Simulation summary

Cu2MgSiS4 (Pmn21) by derived from AMSET without the carriers' screening of phonons (r2SCAN's bands fitted to HSE06's, with spin-orbit coupling), and from the phonons' Boltzmann equation (r2SCAN) => peak figure of merit with electrons at 600 K for the lattice scaled from 300 K 0.133
NaAlTe₂ (I4/mcm) by r2SCAN+rVV10 => formation energy -0.81 eV/atom
KScS₂ (P6₃/mmc) by r2SCAN+rVV10 => largest acousto-optic figure of merit for longitudinal sound 2.86 10⁻¹⁵ s³/kg, largest Brillouin figure n⁷p²/ρv 278 10⁻⁹ m² s/kg, change of the mean refractive index with pressure 10.01 10⁻³ per GPa, largest stress-optic coefficient 3.78 per TPa
CuNi4Se8 (F-43m) by r²SCAN => shear modulus 25 GPa, Young's modulus 66 GPa
Y₂CTe (P6₃/mmc), temperature: 300 by HSE06 => share of the heat-carrying phonons' scattering that is by four-phonon collisions at 300 K by the Boltzmann equation in HSE06 6.8 %, free path beyond which half of the heat is carried at 300 K by the Boltzmann equation in HSE06 16.0 nm
sulvanite-type Cu3TaSe4 (P-43m) by an optimally tuned hybrid (PBE-based, with a spin-orbit correction) => calculated excess of the least direct gap over the band gap, by the optimally tuned hybrid 0.58 eV
Mn₃Ga₂Al(151) surface (Cmmm) by r²SCAN => surface energy 1.45 J/m2
lithium antimonate (R3c) by r²SCAN => formation energy -1.83 eV/atom
CaMg₂Bi₂ (P3̄m1) by G₀W₀@r2SCAN, with spin-orbit coupling where it matters, at 300 K => density-of-states mass of the holes by G0W0 0.26 mₑ
barium indate (Pbca) by HSE06 => calculated band gap 3.38 eV; vs lab value: Ba2In2O5 (Ima2): optical gap 2.94 eV (at an unstated temperature, by diffuse reflectance spectroscopy, on a polycrystal)
TaSe (R3̄m) by Ziman's formula (on r2SCAN's electron-phonon coupling, with PBEsol's spin-orbit correction) => rise of the phonon-limited resistivity with temperature at 300 K in r2SCAN, with any correction for spin-orbit coupling 0.350 % per K
scandium dioxide (C2/m) by r²SCAN => formation energy -3.14 eV/atom
Ag₃Hg₂In₃Te₈ (P4̄) by HSE06 => lattice thermal conductivity in its best direction at 300 K by the Boltzmann equation in HSE06 1.30 W/(m K)
Ti₃Si(110) surface (P4₂/n) by PBEsol => work function 3.77 eV
YMgCo₂Ni₂ (Imm2) by r²SCAN => share of the positive part of the expansion at 300 K that modes with a negative Grüneisen parameter cancel, by r2SCAN 0.00 %, mean linear thermal expansion at 300 K in the full quasi-harmonic approximation by r2SCAN 12.3 10⁻⁶/K
Zn₃ScGaO₆ (R3m) by r²SCAN => shear modulus 58 GPa, Young's modulus 156 GPa
Y₂RhSi (Amm2) by anisotropic Eliashberg theory in PBEsol => superconducting temperature by anisotropic Eliashberg theory 1.0 K
RbAg₃Te₂(001) surface (C2/m) by r2SCAN+rVV10 => surface energy 0.33 J/m2
ordered MgTe₀.₈S₀.₂ (I4̄) by r2SCAN+rVV10 => calculated band gap 3.05 eV
Cu₄HfSe₄ (P4̄3m) by HSE06 => calculated least direct gap 2.45 eV
Sc₅SiSe₄ (I4/m) by PBEsol => bulk modulus 87 GPa
monazite-type lanthanum arsenate(010) surface by r²SCAN => surface energy 0.63 J/m2
ordered Ba₀.₈Sr₀.₂O (R3̄m) by r²SCAN => shear modulus 40 GPa, Young's modulus 103 GPa
BeSiP2 (I-42d) by HSE06 => volume 16.6 Å³/atom
CaNi₅ (P6/mmm) by r2SCAN+rVV10 => ratio of the second-greatest to the greatest of the three principal plasma energies 0.87, share of sunlight that a flat surface absorbs 36 %, transmittance of daylight through a film 10 nm thick 25 %, plasmonic quality −ε1/ε2 at 633 nm 0.40, reflectance at 633 nm 63 %, contrast of the reflectance between polarisations at 633 nm 1 points
Li2BaMg10 (Fmmm), (101) surface by r²SCAN => surface energy 0.67 J/m2
Zn₂SiTe₄(001) surface (I4̄) by r²SCAN => surface energy 0.39 J/m2
ZrNb₂C₃ (P3̄m1) by r²SCAN => width of the hyperbolic range of photon energy 0.00 eV, chroma C* 8, lightness L* 63, redness a* 8, yellowness b* -2, least plasma energy over polarisations 5.23 eV
Ni₂HfSb (P6₃/mmc) by r²SCAN => net magnetic moment 0.00 μB/atom
Ni₅ZrO₄(BO₃)₂ (Pmc2₁) by r2SCAN+U, with HSE06's ε∞ => largest coupling of a longitudinal thickness vibration 0.8 %, largest longitudinal piezoelectric voltage coefficient 20.9 mV m/N, largest harvesting figure e31,f²/ε 0.3 GPa, largest coupling of a shear thickness vibration 0.7 %
antifluorite potassium oxide (Fm3̄m) by HSE06 => calculated band gap 3.15 eV
Ge₃AsP₂ (C2/m) by strained cells' stresses (r2SCAN) => longitudinal modulus, as AMSET was given it 51 GPa